Computed values

| formula | space group | theory | remark | result | experiment |
|---|---|---|---|---|---|
| MgTa2O6 | P42/mnm | r²SCAN | - | calculated minimum vertical gap between the valence and conduction bands 3.44 eV | optical gap 4.28 eV (at an unstated temperature, from the absorption edge in transmission, on a single crystal) |
| KCu3Zr2O6 (potassium copper zirconium oxide) | No. 12 | HSE | - | calculated minimum vertical gap between the valence and conduction bands 3.57 eV; calculated electronic band gap Eg with SOC included 3.53 eV | - |
| La2MgNiO6 (lanthanum magnesium nickel oxide) | No. 148 | r2SCAN+U | - | calculated minimum vertical gap between the valence and conduction bands 1.80 eV | - |
| BeMgSi2As4 | No. 82 | HSE | - | calculated minimum vertical gap between the valence and conduction bands 1.78 eV; calculated electronic band gap Eg with SOC included 1.68 eV; theoretical density 3.82 g cm⁻³; energy above the lowest-energy combination of other phases 49 meV atom⁻¹ | - |
| lead zirconium oxide | No. 38 | HSE | - | calculated minimum vertical gap between the valence and conduction bands 3.98 eV | - |
| yttrium dichloride | No. 194 | HSE | - | calculated minimum vertical gap between the valence and conduction bands 1.78 eV | - |
| AgCu2TaS4 (silver copper tantalum sulfide) | No. 111 | HSE | - | calculated minimum vertical gap between the valence and conduction bands 3.37 eV | - |
| TiAl2Li2Si3O12 | No. 4 | HSE | - | calculated minimum vertical gap between the valence and conduction bands 5.71 eV | - |
| BeMoN2 (beryllium molybdenum nitride) | No. 160 | HSE | - | calculated minimum vertical gap between the valence and conduction bands 1.91 eV | - |
| Al2InSbAs2 | No. 36 | HSE | - | calculated minimum vertical gap between the valence and conduction bands 1.58 eV; calculated electronic band gap Eg with SOC included 1.47 eV | - |
| TiNa4TeSe3 | No. 62 | HSE | - | calculated minimum vertical gap between the valence and conduction bands 2.64 eV; calculated electronic band gap Eg with SOC included 2.54 eV | - |
| Rb2BaPt2C8N8 | No. 123 | HSE | - | calculated minimum vertical gap between the valence and conduction bands 3.15 eV; calculated electronic band gap Eg with SOC included 2.96 eV; theoretical density 3.41 g cm⁻³; energy above the lowest-energy combination of other phases 39 meV atom⁻¹ | - |
| cubic pyrochlore calcium pyrotantalate | - | PBE0 | - | calculated minimum vertical gap between the valence and conduction bands 4.61 eV; theoretical density 6.49 g cm⁻³; energy above the lowest-energy combination of other phases 15 meV atom⁻¹ | - |
| AgHfF7 (silver hafnium fluoride) | No. 4 | HSE | - | calculated minimum vertical gap between the valence and conduction bands 2.74 eV; calculated electronic band gap Eg with SOC included 2.71 eV | - |
| SmLa3Si4O5N6 | No. 198 | HSE | 4f levels left out | calculated minimum vertical gap between the valence and conduction bands 4.91 eV | - |
| Hf2YO5Cl | No. 14 | HSE | - | calculated minimum vertical gap between the valence and conduction bands 5.59 eV | - |
| KHTe2O6F2 | No. 2 | HSE | - | calculated minimum vertical gap between the valence and conduction bands 4.85 eV; calculated electronic band gap Eg with SOC included 4.56 eV | - |
| La2Zr2O5Se2 | I4/mmm | HSE | - | calculated minimum vertical gap between the valence and conduction bands 2.76 eV; calculated electronic band gap Eg with SOC included 2.59 eV | - |
| In2ZnGeN4 | No. 121 | HSE | - | calculated minimum vertical gap between the valence and conduction bands 1.54 eV; calculated electronic band gap Eg with SOC included 1.53 eV | - |
| SrPb2NdGaTi3O12 | P1 | HSE | 4f levels left out | calculated minimum vertical gap between the valence and conduction bands 3.46 eV; calculated electronic band gap Eg with SOC included 3.30 eV | - |
| diantimony pentoxide | No. 15 | HSE | - | calculated minimum vertical gap between the valence and conduction bands 2.47 eV; calculated electronic band gap Eg with SOC included 2.44 eV; theoretical density 6.68 g cm⁻³; energy above the lowest-energy combination of other phases -96 meV atom⁻¹ | density 6.7 g/cm³; Sb2O5 (phase not stated): band gap 3.0 eV (anodic passive film on the metal) |
| KCuZrS3 (potassium copper zirconium sulfide) | No. 63 | HSE | - | calculated minimum vertical gap between the valence and conduction bands 1.54 eV; calculated electronic band gap Eg with SOC included 1.54 eV; theoretical density 3.69 g cm⁻³; energy above the lowest-energy combination of other phases -64 meV atom⁻¹ | band gap 1.4 eV (powder, diffuse reflectance), optical gap 1.4 eV (at an unstated temperature, by diffuse reflectance, on a powder) |
| CdI2-type magnesium dichloride | - | HSE | - | calculated minimum vertical gap between the valence and conduction bands 6.95 eV | MgCl2 (R-3m): band gap 7.5 eV (estimated from Cl K X-ray emission and absorption spectra) |
| LiGdMgN2 (lithium gadolinium magnesium nitride) | No. 156 | HSE | - | calculated minimum vertical gap between the valence and conduction bands 3.38 eV; calculated electronic band gap Eg with SOC included 2.61 eV | - |
| Li2SrGeTe4 | I-42m | HSE | - | calculated minimum vertical gap between the valence and conduction bands 0.74 eV; calculated electronic band gap Eg with SOC included 0.74 eV | - |
| Ba2MgH2S2 | I4/mmm | HSE | - | calculated minimum vertical gap between the valence and conduction bands 3.60 eV; calculated electronic band gap Eg with SOC included 3.39 eV; theoretical density 4.01 g cm⁻³; energy above the lowest-energy combination of other phases 7 meV atom⁻¹ | - |
| Y4N2Te3 | No. 58 | HSE | - | calculated minimum vertical gap between the valence and conduction bands 0.88 eV; calculated electronic band gap Eg with SOC included 0.85 eV | - |
| Li2VF6 (lithium vanadium fluoride) | No. 136 | HSE | - | calculated minimum vertical gap between the valence and conduction bands 3.47 eV | - |
| ZnBeS2 (zinc beryllium sulfide) | No. 8 | HSE | - | calculated minimum vertical gap between the valence and conduction bands 4.41 eV | - |
| Si3C2S2 | No. 115 | HSE | - | calculated minimum vertical gap between the valence and conduction bands 1.70 eV | - |
| Ca4Sn3(AsS6O24)(AsO4)(SO4)5 | P1 | r2SCANh | - | calculated minimum vertical gap between the valence and conduction bands 2.56 eV; theoretical density 3.05 g cm⁻³ | - |
| WMoTe4 (tungsten molybdenum telluride) | No. 51 | HSE | - | calculated minimum vertical gap between the valence and conduction bands 1.15 eV; calculated electronic band gap Eg with SOC included 0.97 eV | - |